Calculated properties

Calculations on an Y-on-Sr substitution (Y_Sr) in ZnCaSrP2 [Cmc2_1] (1 in 6) with DFT (r2SCAN) yield a calculated widest gap near the Fermi level of 1.065 eV and a calculated gap between filled and empty levels of 0.000 eV.

With hybrid DFT (HSE06), we obtain for a sheet of ordered SnS1.5Te0.5 a calculated widest gap near the Fermi level of 1.311 eV and a calculated gap between filled and empty levels of 1.311 eV.

With GW (G0W0 from r²SCAN), we obtain for Te substituting for Cl (site 1 of 2) in CuGaCl2I2 [P1] (1 in 12) a calculated widest gap near the Fermi level of 1.925 eV and a calculated gap between filled and empty levels of 1.733 eV.

With hybrid DFT (HSE06), we obtain for a neutral Ba vacancy (site 2 of 2) in BaPdTe [P-6m2] (36-atom cell) a calculated widest gap near the Fermi level of 0.552 eV and a calculated gap between filled and empty levels of 0.000 eV.

Calculations on a Lu-on-Zr substitution (Lu_Zr) in ZrS3 [P2_1/m] (1 in 8) with MGGAC yield a calculated widest gap near the Fermi level of 1.506 eV and a calculated gap between filled and empty levels of 0.000 eV. In experiments on undoped ZrS3 (P21/m), the band gap is 2.0 eV (roughly, at an unstated temperature).

With DFT (r2SCAN), we obtain for a Ge-on-Al substitution (Ge_Al) in ordered In0.5Al0.5S [Ima2] (1 in 8) a calculated widest gap near the Fermi level of 0.547 eV and a calculated gap between filled and empty levels of 0.261 eV.

With hybrid DFT (HSE06), we obtain for a Bi-on-Ge substitution (Bi_Ge) in rutile GeO2 [P4_2/mnm] (1 in 8) (remark: doubtful: a missing or small moment may come from starting with too little spin, or none) a calculated widest gap near the Fermi level of 1.390 eV, a calculated gap between filled and empty levels of 0.000 eV, a net spin moment of the cell of 0.000 μB and a largest spin moment on one atom of 0.000 μB. As measured, undoped GeO2 (rutile, P42/mnm) has a band gap of 4.68 eV.

With hybrid DFT (HSE06), we obtain for Cu3PS2Se2 [Pmn2_1] a calculated widest gap near the Fermi level of 1.613 eV and a calculated gap between filled and empty levels of 1.613 eV.

With DD-RSH-CAM, we obtain for a neutral Zn monovacancy (V_Zn) (next to 3 S and 1 Se) in Zn3Be2S3Se2 [R3m] (70-atom cell) a calculated widest gap near the Fermi level of 3.169 eV and a largest spin moment on one atom of 0.217 μB.

Calculations on a Na-on-Cu substitution (Na_Cu) in β-CuCNS [P6_3mc] (1 in 8) with PBE0 yield a calculated widest gap near the Fermi level of 4.221 eV and a calculated gap between filled and empty levels of 4.221 eV. Experimentally, undoped CuCNS (P63mc) has a band gap of 3.6 eV.

Calculations on a C-on-O substitution (C_O) (6-fold site) in Ta2SrBa3O9 [P-3m1] (11.1% C) with hybrid DFT (HSE06) yield a calculated widest gap near the Fermi level of 1.447 eV, a calculated gap between filled and empty levels of 1.447 eV and a net spin moment of the cell of 2 μB.

Calculations on a Cl-on-Br substitution (Cl_Br) (site 1 of 6) in GaRbBr6 [P1] (8.33% Cl) with hybrid DFT (HSE06) yield a calculated widest gap near the Fermi level of 3.406 eV and a calculated gap between filled and empty levels of 3.406 eV.

With hybrid DFT (HSE06), we obtain for PbY7Ca4O16 [C2] (middle pair) a calculated widest gap near the Fermi level of 2.435 eV, a calculated gap between filled and empty levels of 2.435 eV and an interaction energy of the pair (negative for attraction) of -0.743 eV.

Calculations on a neutral Si interstitial (Si_i) in tugtupite (AlBeNa4Si4O12Cl) (46-atom cell) with SCAN0 (remark: doubtful) yield a calculated widest gap near the Fermi level of 3.705 eV.

Calculations on a Sc-on-Sr substitution (Sc_Sr) in SrH2O2 [Pnma] (1 in 8) with hybrid DFT (HSE06) yield a calculated widest gap near the Fermi level of 4.080 eV, a calculated gap between filled and empty levels of 0.570 eV, a net spin moment of the cell of 1 μB and a largest spin moment on one atom of 0.025 μB.

Calculations on In substituting for Ga (site 2 of 2) in Sc5Ga3N8 [P2/m] (1 in 6) with GW (G0W0 from r²SCAN) yield a calculated widest gap near the Fermi level of 2.271 eV and a calculated gap between filled and empty levels of 2.271 eV.